Calculated properties

Compound & Symmetry & Case & Method & Remark & Formation enthalpy [eV/atom] & measured \\
\hline
Sn$_2$CdPb$_3$S$_6$ & Cmmm, #65 & - & DFT (PBEsol) & - & -0.5 & - \\
alpha-cristobalite SiO$_2$ & - & - & DFT (r2SCAN) & doubtful: it includes the strain energy of another functional's geometry & -3.0 & formation enthalpy -216.9 kcal/mol (α-cristobalite, 298 K) \\
WSSe & R3m, #160 & - & DFT (PBE) & doubtful: it includes the strain energy of another functional's geometry & -0.7 & - \\
ScSbTe$_3$ & Immm, #71 & - & DFT (PBE) & - & -0.4 & - \\
SnLa$_2$ & P6$_3$/mmc, #194 & - & DFT (PBE) & - & -0.6 & - \\
AlMo$_2$C MAX phase & - & - & DFT (PBE) & - & -0.2 & - \\
Sn$_2$NiCu$_2$Ag$_3$ & R3m, #160 & - & DFT (r2SCAN) & doubtful: it includes the strain energy of another functional's geometry & 0.2 & - \\
CrSc$_2$KF$_{10}$ & Pmma, #51 & - & PBE+U & - & -3.8 & - \\
AlCuRh & Pmmm, #47 & - & DFT (PBEsol) & - & 0.1 & - \\
AuTeI & P2$_1$/c, #14 & - & rev-vdW-DF2 & - & -0.3 & - \\
rock-salt LiCl & Fm-3m & - & DFT (PBE) & - & -1.9 & formation enthalpy -408.3 kJ/mol (at 298 K) \\
SrNa$_2$SiS$_4$ & P$\bar{4}$2c, #112 & - & WC & doubtful: it includes the strain energy of another functional's geometry & -1.2 & - \\
sillimanite (Al2SiO5) & Pnma & - & PBE+D4 & - & -3.0 & formation enthalpy -2587.8 kJ/mol (sillimanite, 298 K) \\
Mg2LaCo9 & R-3m & - & PET-OMat-S (machine-learned potential) & - & 0.0 & - \\
NbHfCN & P$\bar{6}$m2, #187 & - & DFT (PBE) & - & -0.9 & - \\
CoMnTi$_2$ & P4/mmm, #123 & - & DFT (PBEsol) & - & -0.4 & - \\
ordered In$_{0.5}$Ga$_{0.25}$Al$_{0.25}$N & P1, #1 & ordering with P1 symmetry, 67% of pairs unlike & DFT (LDA) & doubtful: it includes the strain energy of another functional's geometry & -0.6 & - \\
PtW$_3$S$_2$Se$_6$ & P3m1, #156 & - & PBE+D3(BJ) & - & -0.5 & - \\
MnFeAgGe & F-43m & - & DFT (PBEsol) & - & 0.3 & - \\
ordered Ge$_{0.5}$Si$_{0.5}$O$_2$ & Cmmm, #65 & - & SCAN & - & -2.4 & - \\
Ge2InGaTe5 & P3m1 & - & DFT (LDA) & doubtful: it includes the strain energy of another functional's geometry & -0.1 & - \\
HfTaCN & R3m, #160 & - & LAK & - & -1.2 & - \\
rock-salt CdTe & Fm-3m & - & DFT (PBEsol) & - & -0.3 & CdTe (cubic, F-43m): formation enthalpy -100.8 kJ/mol (298 K) \\
Ba2SrTi3O9 & Amm2 & - & vdW-DF-cx & doubtful: it includes the strain energy of another functional's geometry & -3.5 & - \\